WF3 [C2/m, #12], ε_biax = +1.6% in the (001) plane
functional: r2SCAN+rVV10
volume per atom: 11.8 Å3/atom

Pt3Rh [Cmmm, #65]
functional: AM05
volume per atom: 14.5 Å3/atom

ZrNi2Cu [I-4m2, #119]
functional: r2SCAN
volume per atom: 13.2 Å3/atom

ordered YP0.25Sb0.75 [Cmmm, #65]
functional: mBEEF
volume per atom: 28.0 Å3/atom

CuPdNi2Ge2 [P4mm]
functional: r2SCAN+rVV10
volume per atom: 13.2 Å3/atom

Ba2HfS4 [I4/mmm, #139]
functional: SevenNet-0+D3(BJ) (machine-learned potential)
volume per atom: 27.2 Å3/atom

3R beta-CuCNS [R3m, #160], uniaxial strain ∥ [11-20]: -1%
functional: r2SCAN
volume per atom: 16.9 Å3/atom
measured: unstrained CuCNS (Pbca): volume = 16.53 Å³/atom (diffraction)

ZnBeSe2 [I-42d, #122]
functional: PBEsol
volume per atom: 19.4 Å3/atom